Calculations on MoMnGaC [P-3m1] with v2-sregTM yield a near-Fermi-level density of states (DOS, window half-width ≈ 0.4 eV) of 0.432 states/eV per atom, a degree of spin polarisation around E_F of -29.54 % and a maximum spin magnetic moment on a single atom of 2.257 μ_B.
Calculations on a (010) slab of AlGaS₂Se [#8] (11.2 Å film) with HISS yield an ionization potential of 7.07 eV.
With PET-OMat-S (machine-learned potential), we obtain for Sc3GeTe2 [C2/c] an incompressibility of 65 GPa.
With r2SCAN, we obtain for a (001) slab of Zn₅AuNi₆ [#10] (6.2 Å film) a mean nearest-neighbour (NN) spacing of 2.480 Å, a z_max − z_min of the slab's atomic positions of 4.387 Å and a shortest interatomic distance d_min of 2.463 Å.
With HSE06, we obtain for a (101) slab of AgSc₄Mg [#123] (12.6 Å film) a calculated electronic band gap of 0.00 eV.
With r2SCAN, we obtain for Fe3CoNi12 [Amm2] a volume per atom of 10.8 Å³ per atom.
Calculations on In₃AsS₂ [#71] with HISS yield a near-Fermi-level density of states (DOS, window half-width ≈ 0.4 eV) of 0.207 states/eV per atom.
Calculations on a substitutional Zn impurity at the Al site (Zn_Al) in Al₃AuCa₃Ge₂ [#157] (1 in 9) with r2SCAN+SOC yield a near-Fermi-level density of states (DOS, window half-width ≈ 0.4 eV) of 0.159 states/eV per atom.
Calculations on a neutral C monovacancy (V_C) (site 1 of 2) in Hf₅C₃Sn₂ [#2] (30-atom cell) with r2SCAN+D3(BJ)+SOC yield a near-Fermi-level density of states (DOS, window half-width ≈ 0.4 eV) of 0.338 states/eV per atom.
Calculations on Tl4C2Se5S [P1] with PET-OMat-S (machine-learned potential) (remark: doubtful: it relaxed to a cell whose proportions differ from the given one's by over 8%) yield an incompressibility of 6 GPa.
Calculations on Sr2SnO4 [Cmce] with DD-RSH-CAM yield a calculated widest band gap in the vicinity of the Fermi level of 6.258 eV and a calculated electronic gap between occupied and empty levels of 6.258 eV. In the lab, Sr2SnO4 (Cmce) shows an optical gap of 4.6 eV (roughly, at an unstated temperature, by optical absorption).
With PBEsol, we obtain for GaInO₂ [#166] a volume per atom of 12.6 Å³ per atom.
With HSE06, we obtain for Zr substituting for Ti (site 4 of 4) in Hf3Ti4N7 [I4mm] (25% Zr) a near-Fermi-level density of states (DOS, window half-width ≈ 0.4 eV) of 0.288 states/eV per atom.
Calculations on a substitutional Ag impurity at the Pb site (Ag_Pb) in HfPbO₃ [#161] (1 in 6) with RS-DDH yield a calculated widest band gap in the vicinity of the Fermi level of 3.186 eV, a calculated electronic gap between occupied and empty levels of 1.257 eV, a cell spin magnetic moment of 1 μ_B and a maximum spin magnetic moment on a single atom of 0.227 μ_B. When undoped HfPbO3 (perovskite, Pbam) is measured, the band gap is 3.4 eV (optical measurement).
With PBEsol, we obtain for a thin (100)-oriented layer of Sn₃ScMg₂ (about 9 Å thick ({110} on the underlying tetragonal axes), with Zn for the outermost Mg) a work function Φ of 4.14 eV.
With r2SCAN, we obtain for NiPtSi4 [P4/mmm] a near-Fermi-level density of states (DOS, window half-width ≈ 0.4 eV) of 0.265 states/eV per atom.